U3ScSb5 (P63/mcm): theory against experiment

Volume. Calculations give 25.95 Å³/atom with r2SCAN+rVV10. Measurements give 25.30 Å³/atom (293 K, diffraction).